LaSc3As2P2 (space group Cmm2), 2 + 2 superlattice by MACE-MPA-0 (machine-learned potential) -> volume 21.9 Å³ per atom
InSnBi (space group P3m1, trigonal) by LDA -> volume 27.6 Å³ per atom
CaPd2GeSi (space group I4mm, tetragonal) by MACE-MPA-0 (machine-learned potential) -> volume 18.3 Å³ per atom
Ba2H2O2BrCl (space group P3m1, trigonal), (2+2) SL by r2SCAN -> volume 22.8 Å³ per atom
CdZn5Se6 (space group R3, rhombohedral) by Stillinger-Weber (force field) -> volume 23.5 Å³ per atom
InAlPSb (space group P-4m2, tetragonal) by r2SCAN -> volume 27.3 Å³ per atom
TaMnNi2 (space group I4/mmm) by PET-OMat-S (machine-learned potential) -> volume 12.6 Å³ per atom
Cu6InSn (space group P4/mmm, tetragonal), (1+1) SL by PET-OMAD-S (machine-learned potential) -> volume 13.7 Å³ per atom
2H-CuAlO2 (space group P63/mmc) by PBEsol -> volume 9.9 Å³ per atom [measured: volume = 9.99 Å³/atom (diffraction)]
Ca2LaScCu2Se6 (space group Pm), 1 + 1 superlattice by PBEsol -> volume 23.2 Å³ per atom
K2FeRuO6 (space group Fm-3m, cubic), (1+1) SL by PBEsol (remark: doubtful) -> volume 11.3 Å³ per atom
Ti2Co2SiGe (space group Pmc21), 4 + 4 superlattice by HSEsol -> volume 12.7 Å³ per atom
Fe3Co3Ni2 (space group P2/m, monoclinic), (1+1) SL by EAM (force field) -> volume 11.3 Å³ per atom
NbMoWAl (space group P4/mmm, tetragonal), (2+2) SL by PET-MAD-S 1.6 (machine-learned potential) -> volume 15.9 Å³ per atom
Sr2Fe2As2N (space group C2/m, monoclinic) by LDA -> volume 17.1 Å³ per atom
Ti4CdAu (space group Pmmn, orthorhombic), (2+2) SL by r2SCAN -> volume 17.5 Å³ per atom
A15 vanadium-gallium by PBEsol -> volume 13.2 Å³ per atom
W2Pt2AlCu (space group P4mm), 1 + 1 superlattice by EAM (force field) -> volume 15.3 Å³ per atom
IrRhSi2 (space group P21/m), 1 + 1 superlattice by r2SCAN -> volume 13.9 Å³ per atom
InS (space group Pnnm) by r²SCAN+D4 -> volume 24.1 Å³ per atom [measured: volume = 23.29 Å³/atom (diffraction)]
Ta2RhAuCo2Cd2 (space group P-4m2, tetragonal), (2+2) SL by PBEsol -> volume 15.2 Å³ per atom
MnFe3Co3Pt (space group Pmm2), 1 + 1 superlattice by MACE-MPA-0 (machine-learned potential) -> volume 12.3 Å³ per atom
LiHg2InSe2S2 (space group C2, monoclinic), (1+1) SL by rSCAN -> volume 25.9 Å³ per atom
ZrMnZn3Cu (space group R3m, rhombohedral) by r2SCAN -> volume 14.7 Å³ per atom